First-principles data

ScTaS4 (space group P2/m), +0.8% biaxial strain parallel to (100) / r2SCAN+rVV10 / calculated direct band gap 0.519 eV
Kr (space group P63/mmc) / HSE06+D3 / calculated direct band gap 8.648 eV / reciprocal of the direction-averaged inverse hole effective mass 3.017 m_e [experiment: Kr (solid, Fm-3m): band gap = 11.61 eV]
SnIBr2 (space group C2/m), -1% biaxial strain parallel to (001) / r2SCAN+D3(BJ) / calculated direct band gap 2.356 eV
TiSnS2Se2 (space group P-3m1) / B3PW91 (remark: doubtful) / calculated direct band gap 1.180 eV
PbGeSi4N8 (space group I-4) / vdW-DF-cx / calculated direct band gap 1.854 eV
GeH3F2NOS (space group P-1), pressure: 0.5 GPa / HSE06+D3 / calculated direct band gap 7.063 eV
FeIn3 (space group P42/mnm) / HSE06 (remark: doubtful: a missing or small moment may come from starting with too little spin, or none) / calculated direct band gap 0.862 eV / Voigt–Reuss–Hill shear modulus 54.63 GPa / VRH-averaged elastic modulus E 135.8 GPa / elastic stiffness constant C11 159.9 GPa / elastic stiffness constant C12 52.82 GPa / elastic stiffness constant C13 62.47 GPa
B-Ta2O5 / LDA / calculated direct band gap 3.141 eV [experiment: Ta2O5 (Amm2): band gap = 4.0 eV (powder, diffuse reflectance)]